First-principles data

| compound | space group | method | mean atomic volume of the MLFF-optimized structure [A^3/atom] | E_f (MLIP energies, MLIP-relaxed geometries) [eV atom⁻¹] | ΔE_MLIP vs. competing phases (all phases MLIP-relaxed) [meV atom⁻¹] | lab value |
|---|---|---|---|---|---|---|
| MgInZrN3 | Cmcm | the learned potential PET-MAD, at its own relaxed structure and not DFT's | 15.99 | -0.418 | 706 | - |
| Mo4N3 | Imm2 | the learned potential PET-MAD, at its own relaxed structure and not DFT's | 11.11 | -0.270 | 202 | - |
| AuAgO2 | P2_1/c | the learned potential PET-MAD, at its own relaxed structure and not DFT's | 14.40 | -0.210 | -43 | - |
| Fe3Si4 | R-3m | the learned potential PET-OMATPES, at its own relaxed structure and not DFT's | 11.14 | -0.190 | 78 | - |
| SnBaN2 | P4/nmm | the learned potential PET-MAD, at its own relaxed structure and not DFT's | 17.74 | -0.402 | 123 | - |
| PtGe2As4 | P2/m | the learned potential PET-MAD, at its own relaxed structure and not DFT's | 22.31 | -0.219 | 61 | - |
| Zr2O | Pnnm | the learned potential PET-MAD, at its own relaxed structure and not DFT's | 15.84 | -2.007 | -11 | - |
| Ca3Rh2Si2 | Pbcm | the learned potential PET-MAD, at its own relaxed structure and not DFT's | 20.89 | -0.800 | -7 | - |
| V3Sb4 | Ibam | the learned potential PET-OMATPES, at its own relaxed structure and not DFT's | 20.11 | -0.096 | 87 | - |
| W2N3 | P6_322 | the learned potential PET-MAD, at its own relaxed structure and not DFT's | 10.84 | -0.479 | 9 | - |
| Ta2O5 | C2/c | the learned potential PET-MAD, at its own relaxed structure and not DFT's | 13.07 | -3.002 | 90 | Ta2O5 (Pmmm): volume 12.73 Å³/atom (diffraction); Ta2O5 (β, orthorhombic): formation enthalpy -2047.3 kJ/mol |
| CaBa2O3 | Pnma | the learned potential PET-MAD, at its own relaxed structure and not DFT's | 20.12 | -2.769 | 164 | - |
| CuBa2BO5 | P2/m | the learned potential PET-MAD, at its own relaxed structure and not DFT's | 16.08 | -2.398 | 37 | - |
| Sc4In4O7 | R-3m | the learned potential PET-MAD, at its own relaxed structure and not DFT's | 15.91 | -2.627 | 164 | - |
| Ir2SrS4 | P2/c | the learned potential PET-MAD, at its own relaxed structure and not DFT's | 21.20 | -0.989 | 89 | - |
| LaAlZrO5 | P212121 | the learned potential PET-MAD, at its own relaxed structure and not DFT's | 13.21 | -3.576 | 99 | - |
| IrZn4 | P63/mmc | the learned potential PET-MAD, at its own relaxed structure and not DFT's | 14.43 | -0.174 | 105 | - |
| Al5Mn3 | P4/mmm | the learned potential PET-OMATPES, at its own relaxed structure and not DFT's | 14.27 | -0.257 | 59 | - |
| WCo3N5 | P-3 | the learned potential PET-OMATPES, at its own relaxed structure and not DFT's | 17.87 | 0.010 | 154 | - |
| Nb7In3Sn3 | P-43m | the learned potential PET-MAD, at its own relaxed structure and not DFT's | 20.20 | -0.034 | 152 | - |
| HfSn2 | Cmcm | the learned potential PET-MAD, at its own relaxed structure and not DFT's | 22.65 | -0.220 | 51 | - |
| GaHfPSe6 | P1 | the learned potential PET-MAD, at its own relaxed structure and not DFT's | 25.56 | -0.619 | 143 | - |
| U2Os3Si | P63/mmc | the learned potential PET-OMATPES, at its own relaxed structure and not DFT's | 16.76 | -0.460 | 16 | - |
| Ba2C3 | C2/m | the learned potential PET-MAD, at its own relaxed structure and not DFT's | 20.38 | -0.162 | 8 | - |
| InCoP | Cmc2_1 | the learned potential PET-OMATPES, at its own relaxed structure and not DFT's | 16.47 | -0.270 | 102 | - |
| Ca4SiO2 | P6_322 | the learned potential PET-MAD, at its own relaxed structure and not DFT's | 25.24 | -1.803 | 287 | - |
| PtP2 | R-3m | the learned potential PET-MAD, at its own relaxed structure and not DFT's | 17.29 | -0.553 | 239 | PtP2 (Pa-3): volume 15.40 Å³/atom (diffraction) |
| SrTe2 | P4/mbm | the learned potential PET-MAD, at its own relaxed structure and not DFT's | 35.69 | -1.327 | 58 | - |
| AgBaZnO3 | Cc | the learned potential PET-MAD, at its own relaxed structure and not DFT's | 16.22 | -1.393 | 253 | - |
| SnRu | Pm-3m | the learned potential PET-MAD, at its own relaxed structure and not DFT's | 16.46 | -0.063 | 62 | - |
| Cr2Si | C2/c | the learned potential PET-OMATPES, at its own relaxed structure and not DFT's | 11.35 | -0.260 | 73 | - |
| La2Ca2O5 | P-3 | the learned potential PET-MAD, at its own relaxed structure and not DFT's | 15.59 | -3.430 | 50 | - |